First-principles data

Al4InPAs4 in R3m, uniaxially strained by -1.5% along [0001] / OFR2 / V/N 23.0 Å³ per atom
CaIrO3-type magnesium metagermanate / r²SCAN-L / V/N 9.2 Å³ per atom [experimental value: MgGeO3 (C2/c): volume = 10.88 Å³/atom (293 K, diffraction)]
AuMgBa in P4/nmm / DFT (r2SCAN) / V/N 30.7 Å³ per atom
cubic tantalum carbide, uniaxially strained by +1.5% along [110] / DFT (PBEsol) / V/N 11.0 Å³ per atom [experimental value: unstrained TaC (Fm-3m): volume = 11.04 Å³/atom (diffraction)]
In3Hf2La in P4/mmm / PET-OMat-S (machine-learned potential) / V/N 24.8 Å³ per atom
NiAs-type titanium monoselenide in P63/mmc, under biaxial strain of -2% in the (11-20) plane / DFT (LDA) / V/N 15.8 Å³ per atom [experimental value: unstrained TiSe (P63/mmc): volume = 17.06 Å³/atom (diffraction)]
Al3Ir2Y in P6/mmm / DFT (r2SCAN) / V/N 17.0 Å³ per atom
Ag5Sr in F-43m / DFT (r2SCAN) / V/N 20.9 Å³ per atom [experimental value: Ag5Sr (P6/mmm): volume = 21.29 Å³/atom (diffraction)]